Computed values

HSE06@PBE run on ordered Ca0.5Sr0.5ZrO3 (space group P4/mmm), pressurized to 20 GPa finished: calculated band gap = 5.4 eV
B3LYP run on A15 V3As (space group Pm-3n), +1% biaxial strain in the (110) plane finished: calculated band gap = 0.0 eV; vs experiment: unstrained V3As (A15, Pm-3n): band gap = 0 eV (a metal, no gap)
HSE06 run on AlScTa2O8 (space group P2) finished: calculated band gap = 5.2 eV
GW (G0W0 from LDA) run on ReO3-type aluminum fluoride, +3% [001] uniaxial strain, lateral dimensions fixed finished: calculated band gap = 12.1 eV; vs experiment: unstrained AlF3 (R-3c): band gap = 11.0 eV (approximate value)
PBE run on Sc7YN8 (space group P2/m), -4.5% isotropic strain within the (001) plane finished: calculated band gap = 0.0 eV
HSE06@PBE run on Sn2CO2 (space group I-4m2), at 6 GPa finished: calculated band gap = 1.6 eV
PBE run on ferroelectric sodium nitrite, +1.6% [010] uniaxial strain finished: calculated band gap = 2.4 eV; vs experiment: unstrained NaNO2 (Imm2): optical gap = 3.14 eV (293 K)
PBEsol run on silver aluminum telluride (space group P-3m1) finished: calculated band gap = 0.0 eV; vs experiment: AgAlTe2 (I-42d): band gap = 2.3 eV
HSE06 run on PdCs2I6 (space group Fm-3m), +2% [110] uniaxial strain, lateral dimensions fixed finished: calculated band gap = 0.5 eV
LDA run on Al3In2CuO8 (space group Cm) finished: calculated band gap = 0.0 eV
HSE06 run on GaBAs2 (space group P-4m2) finished: calculated band gap = 1.1 eV
PBE run on BaSrTi2O6 (space group P4/mmm) finished: calculated band gap = 1.8 eV; vs experiment: Ba0.5Sr0.5TiO3 (alloy, Pm-3m): optical gap = 3.2 eV (film, spin-coated at 8000 rpm on Si, annealed at 850 C, Tauc plot from reflectance)